First-principles data

Dy(CN2)F [Cmcm] by r2SCAN+rVV10 → D_calc 6.39 g/cm3, energy relative to competing phases 11 meV atom⁻¹
orthorhombic Ba3P4 [Fdd2] by hybrid DFT (HSE06) → calculated minimum direct energy gap 1.11 eV
Tl3NbO4 [Imm2] by r2SCANh → E_form -1.7 eV/atom
tetragonal Rh2RbAs2 [I4/mmm] by r2SCAN, intrinsic part, bands filled at 300 K → r²SCAN intrinsic SHC for a spin current polarized along its flow direction 69 ħ/e S/cm, spin Hall conductivity σ_SH from the r2SCAN meta-GGA 27 ħ/e S/cm
tetragonal Sn2ZnCaAs4 [I-4] by r2SCAN+rVV10 → volume per atom 28 Å³/atom
tetragonal Ga4GeSb2Se [I-42m] by derived from AMSET without the carriers' screening of phonons (r2SCAN's bands fitted to HSE06's, with spin-orbit coupling), and from the phonons' Boltzmann equation (r2SCAN+rVV10) → maximum p-type thermoelectric figure of merit at 600 K (κ_L scaled from 300 K) 0.342
cubic ordered In0.75Al0.25Sb [P-43m] by hybrid DFT (HSE06) → calculated minimum direct energy gap 0.84 eV, calculated E_g^SOC 0.60 eV
monoclinic ordered In0.25Al0.75N [Cm] by r2SCANh, of the electrons alone, at long wavelengths → Δn 0.062, refractive index (RI) 2.152
tetragonal NbBa2O4 [I4/mmm] by DFT (PBEsol) → bulk modulus 124 GPa
Co3B [I-4] by DFT (r2SCAN) → largest local moment 1.77 μB, spontaneous magnetization 1.43 T, absolute DOS spin polarization at E_F 61 %, energy by which FM order is favored over the best competing order 80 meV per magnetic atom [lab value: Co3B (Fe3C type, Pnma): saturation moment per atom = 0.833 μB; Co3B (Pnma): ordered moment = 1.116 μB (for Co, saturation magnetization)]
monoclinic V2ZnSrO7 [P21/c] by r2SCAN+U (remark: without LO-TO splitting) → highest-frequency Γ mode without LO–TO splitting 996 cm^-1
Ca2Pd2Bi [P4/mbm], (211) surface by DFT (r2SCAN) (remark: perhaps lowered by a distortion) → surface energy σ 0.7 J/m²
monoclinic ZnMg2S3 [Cc] by DFT (r2SCAN) → calculated Kane energy parameter of the lowest vertical band-to-band transition 10.94 eV
Ce4N3F [Cmmm], (201) surface by DFT (r2SCAN) → work function φ 2.5 eV
rhombohedral Pm2S3 [R-3c] by DFT (r2SCAN) → shear modulus 23 GPa, modulus of elasticity in tension 62 GPa
tetragonal Al8Fe4Ce [I4/mmm] by DFT (r2SCAN) → D_calc 4.99 g/cm3, energy relative to competing phases -29 meV atom⁻¹, cohesive energy of the solid 4.31 eV/atom, D(E_F) 0.53 per eV per atom
MgBe2Se3 [Cmc21] by HSEsol → calculated band gap 4.3 eV
Ge2Se3 [R-3m] by hybrid DFT (HSE06) → calculated band gap 0.0 eV [lab value: Ge2Se3 (amorphous): optical gap = 1.8 eV]
trigonal CuIr2Sc3 [P-3m1] by DFT (r2SCAN) → calculated band gap 0.0 eV
orthorhombic-I ZrO2 [Pbca], (111) surface by r2SCAN+rVV10 → surface energy σ 1.7 J/m² [lab value: ZrO2 (monoclinic, P21/c): mean surface energy = 3.4 J/m² (surface enthalpy, anhydrous surface, averaged over facets, calorimetry on nanoparticles)]
double perovskite WNiBa2O6, temperature: 300, grain: 20, mass of: Ba, mass: 40.0 by Boltzmann equation in r2SCAN+U, with Ba's mass set to 40 (remark: without scattering by spins) → lattice thermal conductivity along the b axis at 300 K (BTE, r2SCAN+U) with the atomic mass of one element modified 7.37 W/m·K, r²SCAN+U Boltzmann transport lattice thermal conductivity κ_lat along c at 300 K with one element assigned a different mass 7.37 W/m·K, mean LTC at 300 K and 20 nm grain size from BTE calculations in r2SCAN with a Hubbard U correction after changing one element's atomic mass 3.74 W/m·K
tetragonal SnZnAg2Te4 [I-4] by r2SCAN+rVV10 → net magnetic moment μ 0.0 μB per atom
Sc3Zr2N4 [P-3m1] by rev-vdW-DF2 → net magnetic moment μ 0.0 μB per atom
UHfZr2C4 [R3m] by DFT (r2SCAN) → largest local moment 1.00 μB, spontaneous magnetization 0.00 T, absolute DOS spin polarization at E_F 0.00 %, energy by which FM order is favored over the best competing order -6 meV per magnetic atom